Calculated properties

* GeSb2Te4, neutral Ge vacancy in a sheet, 28-atom cell: r²SCAN (remark: doubtful) workfunction 4.81 eV
* Cu2Al3 (001) (space group Immm), 13.9 Å film: LDA density of states N(E) averaged over approximately E_F ± 0.2 eV 0.318 states/eV per atom
* TaNbSi (11-20) (space group P3m1), 5.0 Å film: PBE E_surf 1.90 J m⁻²
* BeZnS2 (11-20) (space group R3m), 9.0 Å film: PBE ionization potential 6.17 eV
* BeVMn (space group Ama2): PBEsol theoretical E_g 0.00 eV
* WS2 (space group P6_3/mmc), 2D form, 1 layer: PET-MAD-S 1.6+D3(BJ) (machine-learned potential) energy of cleavage 0.48 J m⁻²
* HfTiZr2O8 (space group I-42m), neutral Hf interstitial (Hf_i), 24-atom cell, from the pure elements: PBE formation energy 2.93 eV
* CsCNS (space group Pnma), B substituting for C (B_C), 25% B: PBEsol a-axis lattice constant 7.963 Å, b lattice parameter 6.213 Å, unit cell dimension c 8.267 Å, mean dopant–nearest-neighbour distance 1.316 Å, relative change in volume per atom -0.243 %
* ZrCuSiAs (100) (space group P4/nmm), 3.6 Å film: PBE workfunction 4.69 eV
* Co (space group Fm-3m): PBEsol elastic tensor component C44 160.3 GPa, largest on-site spin moment 1.659 Bohr magnetons, polycrystalline Poisson's ratio ν (Hill average) 0.296, speed of sound (longitudinal, polycrystalline) 6.422 km s⁻¹, transverse acoustic velocity v_T in polycrystalline form 3.458 km s⁻¹, θ_D from elastic constants 525.0 K; vs expt.: C44 = 92 GPa (298 K), Poisson's ratio = 0.337 (β (fcc), 298 K), Debye temperature = 410 K (cubic); Co (P63/mmc): longitudinal speed of sound = 5.73 km/s (polycrystal), transverse speed of sound = 3.1 km/s (293 K); Co (cubic close-packed (fcc), nanocrystalline, Fm-3m): ordered moment = 1.8 μB (film, 21.6 nm, for Co, 300 K, SQUID magnetometry)
* InGaN2 (010) (space group Pmc2_1), 5.9 Å film: LDA ionization potential 5.51 eV
* WMoO4, Ru substituting for Mo in a sheet, 1 in 6: PBE (remark: doubtful: it includes the strain energy of another functional's geometry) substitutional energy 4.53 eV